Simulation summary

- Al3 B1 N3 P1 (Amm2): HSE06 hybrid DFT mean atomic volume 11 Å3/atom
- Ag2 B2 Se1 Te3 (C2): MACE-MPA-0 (machine-learned potential) mean atomic volume 23 Å3/atom
- Cd1 F6 Rb2 Zn1 (Fm-3m): BEEF-vdW mean atomic volume 17 Å3/atom
- Cd2 Se1 Te1 (P-4m2), -0.75% uniaxial strain along [001]: DFT-LDA mean atomic volume 30 Å3/atom
- ZnNi2In (P4/mmm): r2SCAN meta-GGA mean atomic volume 13 Å3/atom
- Mg1 N2 Zr1 (I4_1/amd): SG4 mean atomic volume 11 Å3/atom
- 15R-ZnS, +3% biaxial strain in the (0001) plane: r2SCAN meta-GGA mean atomic volume 20 Å3/atom; vs observed: unstrained ZnS (15-layer polytype, R3m): volume 19.85 Å³/atom (diffraction)
- Cd1 Mg1 S1 Se1 (R3m): HSE06 hybrid DFT mean atomic volume 26 Å3/atom
- H4 Rb2 Zn1 (I4/mmm): AM05 mean atomic volume 17 Å3/atom
- Al4P3As (P-4m2): revTPSS mean atomic volume 21 Å3/atom
- Ag4 Ca1 Zn1 (F-43m): rSCAN mean atomic volume 20 Å3/atom
- hexagonal Mn3Ge (P6_3/mmc): DFT (PBEsol) mean atomic volume 11 Å3/atom
- Mg3BN3 (P4/mmm), -3% biaxial strain in the (001) plane: rVV10 mean atomic volume 10 Å3/atom; vs observed: unstrained Mg3BN3 (P63/mmc): volume 12.46 Å³/atom (diffraction)
- Cd1 Ni1 Rh1 Tl1 (F-43m): MACE-MPA-0 (machine-learned potential) mean atomic volume 17 Å3/atom
- Ba1 Ga1 Ir1 Sr1 (R3m): r2SCAN meta-GGA mean atomic volume 35 Å3/atom
- PbGe2S6 (Fdd2): DFT (PBEsol) mean atomic volume 27 Å3/atom